First-principles data

| Crystal | Symmetry | Case | Functional | Volume [Å³ per atom] | observed |
|---|---|---|---|---|---|
| orthorhombic gallium aluminum nitride (GaAl$_2$N$_3$) | Imm2, No. 44 | [001] axis strained uniaxially by -0.75% | r²SCAN | 10.7 | - |
| Pd7Sn | Fm-3m | - | HSE | 15.4 | - |
| monoclinic BAl$_2$N$_3$ | Cc, No. 9 | -1% (100) biaxial strain | r²SCAN | 8.6 | - |
| trigonal barium samarium oxide (BaSm$_2$O$_3$) | P-3m1, No. 164 | - | r²SCAN | 17.4 | - |
| tetragonal copper titanium germanide (CuTiGe) | I4/mmm, No. 139 | - | TM | 14.2 | - |
| monoclinic CsRbK$_2$Au$_2$Bi$_2$ | Pm, No. 6 | - | GGA-PBEsol | 37.6 | - |
| SrLiAs | P63/mmc | - | r2SCAN+rVV10 | 23.6 | SrLiAs (Pnma): volume = 23.13 Å³/atom (295 K, diffraction) |
| TiNb2Mn3 | P4/mmm | -1% uniaxial strain along [100] | r²SCAN | 13.8 | - |
| ZrPtGa | P63/mmc | - | MACE-MPA-0 (machine-learned potential) | 17.5 | - |
| rhombohedral zinc telluride (ZnTe) | R3m, No. 160 | - | r²SCAN | 28.6 | ZnTe (F-43m): volume = 28.08 Å³/atom (diffraction) |
| Cs2CaH2F2 | I4/mmm | - | optB88-vdW | 22.4 | - |
| tetragonal barium lithium zinc germanide (Ba$_4$LiZn$_3$Ge$_4$) | I-42m, No. 121 | - | PET-OMat-S (machine-learned potential) | 27.4 | - |
| monoclinic NbOBr$_2$I | C2/m, No. 12 | - | rVV10 | 27.9 | - |
| anticotunnite lithia | - | +2.4% (001) biaxial strain | GGA-PBEsol | 7.9 | unstrained Li2O (Fm-3m): volume = 8.22 Å³/atom (diffraction) |
| tetragonal Ru-Cu compound RuCu | P4mm, No. 99 | - | vdW-DF | 13.7 | - |
| monoclinic NaZnSO$_4$F | C2/c, No. 15 | - | CAM-B3LYP | 11.7 | - |